Simulation summary

formula  symmetry  measured  theory  remark  volume [Å³ per atom]
rutile germania  P42/mnm  volume = 9.26 Å³/atom (diffraction)  SCAN+rVV10  -  9.3
Ta-Nb compound Ta5Nb  Cmmm  -  HSE12s  -  18.1
BaSrLaHfO6  Cm  -  MACE-MPA-0 (machine-learned potential)  -  16.5
TeO2  Fdd2  TeO2 (P41212): volume = 14.70 Å³/atom (diffraction)  PET-OMat-S+D3(BJ) (machine-learned potential)  doubtful: it relaxed to a cell whose proportions differ from the given one's by over 8%  15.4
CaAs2O6  P-31m  -  GGA-PBEsol  -  11.6
V-Al compound V2Al3  C2/m  -  HSE  -  14.2
ordered Ge0.2Si0.8C  I-4m2  -  GGA-PBEsol  -  10.6
Sc4AsSb2Bi  P2/m  -  HSE  -  24.4